Simulation summary

Q: What does RPBE give for Ba1 Hf1 O6 Sn1 Ti1 (space group F-43m) (remark: without LO-TO splitting)?
A: The maximum zone-center phonon frequency (no LO-TO splitting) is 758 cm^-1.

Task: estimate the MACE-MPA-0+D3(BJ) (machine-learned potential) result for Mo1 S1 Se1 (space group P-3m1) (biaxial ε_∥ = -1.5%, (0001) plane) (remark: without LO-TO splitting).
Answer: maximum zone-center phonon frequency (no LO-TO splitting) 433 cm^-1
Experiment gives Mo1 S1 Se1 (Janus 2H-type monolayer, P3m1) a highest zone-centre phonon of 441 cm⁻¹ (monolayer, 298 K, Raman).